DFT results

PET-OMAD-S (machine-learned potential) run on cotunnite SrF2 finished: bulk modulus = 68 GPa [experiment: bulk modulus = 74 GPa (powder, diamond-anvil X-ray diffraction)]
DFT (r2SCAN) run on trigonal Li1 Ni9 Pd2 (P-3m1) (remark: without LO-TO splitting) finished: highest zone-center phonon = 451 cm-1
DFT (PBEsol) run on rhombohedral Cr1 V4 (R-3m) finished: bulk modulus = 212 GPa
vdW-DF3-opt1 run on orthorhombic Bi1 O1 S2 Sc1 (Ima2) finished: hole mass (harmonic mean over directions) = 1.428 m_e